Computed values

r2SCAN run on trigonal S7SeTaW3 in P3m1, No. 156 (remark: doubtful: it includes the strain energy of another functional's geometry) finished: formation energy = -0.96 eV per atom
HSE06@PBE run on LaTlS2 in R-3m finished: calculated band gap = 2.75 eV
MACE-MPA-0 (machine-learned potential) run on cubic Nb-Mn-Ru-Ga compound NbMnRuGa in F-43m, No. 216 finished: longitudinal speed of sound in a polycrystal = 6.246 km/s, transverse speed of sound in a polycrystal = 3.410 km/s, elastic Debye temperature = 464.2 K
LDA run on monoclinic Al2Ga2NP3 in Cm, No. 8, (100) plane strained biaxially by +2% (remark: doubtful) finished: electron effective mass = 0.17 electron masses
PBEsol run on rhombohedral Zr-Ru-Ni-Ga compound Zr4Ru2NiGa in R-3m, No. 166 finished: formation energy = -0.46 eV per atom
PET-OMat-S (machine-learned potential) run on tetragonal Co-Pt-Fe compound CoPt3Fe12 in P4/mmm, No. 123 finished: lowest optical phonon at the zone centre (negative if imaginary) = 74.74 cm⁻¹
r2SCAN run on monoclinic Pd-Co compound Pd6Co in C2/m, No. 12 finished: volume = 14.6 Å³ per atom
LDA run on orthorhombic Ge2SeTe in Pmn21, No. 31 finished: volume = 24.2 Å³ per atom
HLE17 run on orthorhombic V-Fe-Ir-Ni compound VFeIrNi in Pmmm, No. 47, (001) plane strained biaxially by +0.5% (remark: doubtful) finished: magnetic moment = 0.32 μB per atom
HSE06 run on Pb2Mg3SnS6 in P3m1 finished: formation energy = -0.95 eV per atom
LDA run on trigonal magnesium niobium oxide Mg2NbO3 in P-3m1, No. 164 (remark: doubtful: it includes the strain energy of another functional's geometry) finished: formation energy = -2.71 eV per atom
HSE06 run on trigonal cadmium mercury zinc selenide CdHgZnSe3 in P3m1, No. 156 finished: calculated smallest direct gap = 0.642 eV
PBEsol run on cubic Mn-Pd-In compound Mn2PdIn in F-43m, No. 216 finished: density = 9.021 g/cm³, mean distance to the nearest neighbour = 2.705 Å, lattice constant a = 6.247 Å, mean distance from the Pd site to its 8 nearest neighbours = 2.705 Å; vs lab value: a = 6.399 Å (polycrystal, 295 K, X-ray diffraction)
HSE06 run on tetragonal copper indium telluride CuInTe2 in I-42d, No. 122, (001) plane strained biaxially by +1% finished: calculated smallest direct gap = 0.988 eV; vs lab value: unstrained CuInTe2 (I-42d): band gap 0.95 eV
r2SCAN run on triclinic Zr-Cr-W compound Zr10CrW in P-1, No. 2 finished: lattice constant a = 5.788 Å, lattice constant b = 6.785 Å, lattice constant c = 7.693 Å, density = 7.373 g/cm³, mean distance to the nearest neighbour = 2.839 Å, shortest distance from Zr to its first shell of neighbours = 2.715 Å
rVV10 run on triclinic C10H12O8 in P-1, No. 2, P = 3 GPa (remark: doubtful) finished: electron effective mass = 4.31 electron masses
Stillinger-Weber (force field) run on tetragonal cadmium mercury telluride Cd2Hg3Te5 in I-4m2, No. 119 finished: volume = 33.8 Å³ per atom
SevenNet-0 (machine-learned potential) run on tetragonal Br2I4K2Nb in I4/mmm, No. 139 (remark: doubtful: it relaxed to a cell whose proportions differ from the given one's by over 8%; without LO-TO splitting) finished: highest zone-center phonon = 231 cm⁻¹
r2SCAN run on rhombohedral vanadium tungsten zirconium carbide VWZr2C4 in R-3m, No. 166 finished: density of states within about 0.2 eV of the Fermi level = 0.377 states/eV per atom
PET-OMat-S (machine-learned potential) run on monoclinic As2BiNi2Sb in P21, No. 4 finished: formation energy = -0.13 eV per atom
PBEsol+SOC run on monoclinic Au-Ag-Co-Zn compound Au2AgCo2Zn2 in C2/m, No. 12 finished: calculated band gap = 0.00 eV
PBEsol run on trigonal Al6AsNP4 in P3m1, No. 156 finished: formation energy = -0.52 eV per atom
HSE06 run on tetragonal Ag-Cu compound Ag5Cu3 in I4mm, No. 107, -1% uniaxial deformation along [100] finished: density of states within about 0.2 eV of the Fermi level = 0.211 states/eV per atom, energy relative to the unstrained cell = 0.525 meV/atom, uniaxial stress, positive in tension = -0.771 GPa
SevenNet-0 (machine-learned potential) run on TiWNiCu in Pm (remark: doubtful: it relaxed to a cell whose proportions differ from the given one's by over 8%) finished: lowest optical phonon at the zone centre (negative if imaginary) = 61.77 cm⁻¹
mBJ run on orthorhombic magnesium zinc sulfide MgZn5S6 in C222, No. 21 finished: hole mass (harmonic mean over directions) = 0.604 m_e, median energy of the optical transitions = 7.865 eV
MACE-MPA-0 (machine-learned potential) run on monoclinic As3Co10Mg2P in C2, No. 5 finished: lowest optical phonon at the zone centre (negative if imaginary) = 15.02 cm⁻¹
r2SCAN run on tetragonal lead tin telluride PbSnTe2 in P4/mmm, No. 123, (001) plane strained biaxially by -0.75% finished: energy relative to the unstrained cell = 1.599 meV/atom, mean in-plane stress, positive in tension = -1.011 GPa
LDA run on beta-NaFeO2-type MgN2Si, +1.6% uniaxial deformation along [001] finished: calculated smallest direct gap = 4.515 eV; vs lab value: MgN2Si (Pna21): smallest direct gap 6.35 eV (film, optical transmittance)
revTPSS run on monoclinic titanium chromium carbide Ti2Cr2C3 in C2/m, No. 12 finished: density of states within about 0.2 eV of the Fermi level = 0.670 states/eV per atom
TM run on tetragonal beryllium magnesium oxide BeMgO2 in I-42d, No. 122 finished: volume = 9.1 Å³ per atom
r2SCAN run on cubic B7BrMn3O13 in F-43c, No. 219, 120° spin configuration finished: largest spin moment on one atom = 4.173 μB, energy relative to the parallel start = 0.237 meV per Mn atom
PET-OMat-S+D3(BJ) (machine-learned potential) run on LaSc6InN8 in C2/m finished: shear modulus (Hill average) = 114.1 GPa, Young's modulus (Hill average) = 282.2 GPa, Poisson's ratio (Hill average) = 0.237, longitudinal speed of sound in a polycrystal = 7.876 km/s, transverse speed of sound in a polycrystal = 4.624 km/s, elastic Debye temperature = 660.0 K